Task: estimate the DFT (PBE) result for ordered Na<sub>0.75</sub>Li<sub>0.25</sub>S (P-3m1) ((0001) biaxial strain, ε = -1.2%) (remark: doubtful).
Answer: hole effective mass (harmonic mean over directions) 1.317 m₀

Task: estimate the DFT (PBE) result for TaTi<sub>3</sub>W<sub>4</sub> (Cmmm).
Answer: near-Fermi-level density of states (DOS, window half-width ≈ 0.2 eV) 1.181 states/eV per atom

Q: What does DFT (PBEsol) give for chromium antimonide (CrSb) (Cmcm)?
A: The net magnetization is 1.30 μB/atom.

Q: What does DFT (PBEsol) give for Hf<sub>2</sub>O<sub>6</sub>Sn (C2) (remark: doubtful)?
A: The E<sub>f</sub> is -2.56 eV/atom.

Task: estimate the MACE-MPA-0 (machine-learned potential) result for ordered In<sub>0.5</sub>Ga<sub>0.5</sub>AlO<sub>3</sub> (Cm).
Answer: E<sub>f</sub> -2.47 eV/atom

Q: What does r2SCAN meta-GGA give for Ba2BiNbO6 (P4/mmm) (at 5 GPa)?
A: The near-Fermi-level density of states (DOS, window half-width ≈ 0.2 eV) is 0.128 states/eV per atom.

Q: What does HSE06 hybrid DFT give for GeSi2O6 (C2) (+0.5% biaxial strain in the (001) plane)?
A: The theoretical E<sub>g</sub> is 6.78 eV.

Q: What does DFT (PBE) give for CoPtGeSi (P21)?
A: The E<sub>f</sub> is -0.29 eV/atom.

Task: estimate the DFT (PBEsol) result for rhombohedral antimony ((0001) biaxial strain, ε = -2%).
Answer: atomic volume 29.3 Å^3/atom
Experiment gives unstrained Sb (R-3m) a volume of 29.99 Å³/atom (78 K, diffraction).

Task: estimate the r2SCAN meta-GGA result for lutetium (Lu) (P6<sub>3</sub>/mmc) ((0001) biaxial strain, ε = +3%) (remark: doubtful).
Answer: energy difference ΔE with respect to the unstrained lattice 15.32 meV atom⁻¹

Task: estimate the DFT (PBEsol) result for zirconium orthosilicate (ZrSiO<sub>4</sub>) (P6<sub>3</sub>mc) ((0001) biaxial strain, ε = +3%).
Answer: energy difference ΔE with respect to the unstrained lattice 16.25 meV atom⁻¹ and average in-plane stress (σ<sub>xx</sub> + σ<sub>yy</sub>)/2 (tensile > 0) 3.857 GPa

Task: estimate the DFT (PBE) result for sodium hexafluoroantimonate(V) (NaSbF<sub>6</sub>) (Fm-3m) (+1.6% uniaxial strain parallel to [110]).
Answer: theoretical minimum vertical band gap 4.975 eV

Task: estimate the DFT (PBEsol) result for CsCl-type PdLi (Pm-3m).
Answer: E<sub>f</sub> -0.36 eV/atom

Task: estimate the DFT (PBE) result for Ge<sub>2</sub>Si<sub>5</sub> (Imma).
Answer: atomic volume 21.3 Å^3/atom

Task: estimate the MACE-MPA-0+D3(BJ) (machine-learned potential) result for N<sub>3</sub>Sc<sub>2</sub>Y (C2/m) ((001) biaxial strain, ε = +0.5%).
Answer: energy difference ΔE with respect to the unstrained lattice 0.832 meV atom⁻¹ and average in-plane stress (σ<sub>xx</sub> + σ<sub>yy</sub>)/2 (tensile > 0) 2.146 GPa

Task: estimate the DFT (PBE) result for wurtzite indium(III) arsenide (P6<sub>3</sub>mc) (P = 0.5 GPa).
Answer: atomic volume 29.4 Å^3/atom
In experiments on InAs (F-43m) at ambient pressure, the volume is 27.79 Å³/atom (diffraction).